Simulation summary

Al₅Sb₃As₂ (Cm), +0.75% biaxial strain in the (001) plane by BEEF-vdW → atomic volume 27.9 Å^3/atom
Al₄BP₅ (R3m) by LDA → atomic volume 18.3 Å^3/atom
chalcopyrite silver gallium ditelluride, -1.5% uniaxial strain along [110] by PBEsol → atomic volume 29.7 Å^3/atom [experiment: unstrained AgGaTe2 (I-42d): volume 29.51 Å³/atom (diffraction)]
Al₄Ga₄TeSe₇ (P3m1), -2% uniaxial strain along [11-20] by PET-MAD-S 1.6+D3(BJ) (machine-learned potential) → atomic volume 25.0 Å^3/atom
HfV2S4Se2 (P-3m1) by vdW-DF2 → atomic volume 22.7 Å^3/atom
TiW₂C₃ (Cm) by r2SCAN → atomic volume 10.5 Å^3/atom
Pb₅S₃Se₂ (R3̄m), -3% uniaxial strain along [0001] by optB88-vdW → atomic volume 28.9 Å^3/atom
Pd₂Al (I4/mmm) by PBEsol → atomic volume 14.1 Å^3/atom
zinc metasilicate (ZnSiO₃) (Ibam) by PBEsol → atomic volume 14.0 Å^3/atom [experiment: ZnSiO3 (C2/c): volume 11.05 Å³/atom (diffraction)]
elemental barium (Ba) (Im3̄m), -3% biaxial strain in the (001) plane by r2SCAN → atomic volume 63.3 Å^3/atom [experiment: unstrained Ba (Im-3m): volume 62.50 Å³/atom (5 K, diffraction)]
zinc-blende CdSe (F-43m) by LDA → atomic volume 27.2 Å^3/atom [experiment: CdSe (P63mc): volume 28.05 Å³/atom (diffraction)]
MgSr₂Sb₂ (Cmc2₁) by AM05 → atomic volume 33.5 Å^3/atom